First-principles data

- realgar (As4S4) [P21/c]: r2SCAN+rVV10 bulk modulus 14 GPa; vs experimental value: bulk modulus 8.1 GPa (energy-dispersive X-ray diffraction)
- aluminium metaphosphate (AlP₃O₉) [Cc]: r2SCAN+rVV10 volume 11.5 Å³/atom; vs experimental value: AlP3O9 (P21/c): volume 13.98 Å³/atom (296 K, diffraction)
- Ca₃BN₃ [P4/mmm]: r2SCAN+rVV10 shear modulus 29 GPa, Young's modulus 79 GPa
- HfVMo [Imma]: r2SCAN density 10.62 g/cm³, energy above competing phases -15 meV/atom, cohesive energy 5.70 eV/atom, states at Fermi level 1.11 per eV per atom
- cubic Ca₃PCl₃: r2SCAN volume 26.2 Å³/atom; vs experimental value: volume 26.22 Å³/atom (diffraction)
- Ca₅Al₂Si₃O₁₄ [P1]: HSE06 calculated least direct gap 5.83 eV
- TcSi [P2₁3]: r2SCAN net magnetic moment 0.00 μB/atom
- KZn(CO₃)F [P6̄c2]: r2SCAN+rVV10 calculated band gap 4.79 eV
- spinel MgRh₂O₄: HSE06 calculated band gap 3.10 eV
- NaAlTe₂ [I4/mcm]: the RPA on formation and cohesion (on r2SCAN's orbitals) cohesive energy by the RPA 3.05 eV per atom, formation energy by the RPA -0.89 eV per atom
- CrMnB₃ [Cmcm]: r2SCAN calculated band gap 0.00 eV
- caesium metaborate (CsBO₂) [R3̄c]: r2SCAN density 3.86 g/cm³, energy above competing phases -54 meV/atom, cohesive energy 5.57 eV/atom; vs experimental value: CsBO2 (cubic): density 3.7 g/cm³ (approximate)